Calculated properties

Task: estimate the PBEsol0 result for InAlSb2 [P-4m2].
Answer: theoretical lowest direct band-gap energy E_dir 1.518 eV

Task: estimate the revTPSS result for ScInN2 [P-3m1] (+1.2% uniaxial strain parallel to [0001]).
Answer: theoretical lowest direct band-gap energy E_dir 1.015 eV

Q: What does PBEsol+D3 give for KAg2PS4 [I-42m] (pressurized to 4 GPa)?
A: The theoretical lowest direct band-gap energy E_dir is 0.957 eV.

Q: What does HSE give for w-BN [P63mc]?
A: The theoretical lowest direct band-gap energy E_dir is 9.968 eV.
Measurements on BN (hexagonal (h-BN), P63/mmc) find a smallest direct gap of 6.45 eV (film, doped, 300 K, photocurrent excitation spectroscopy).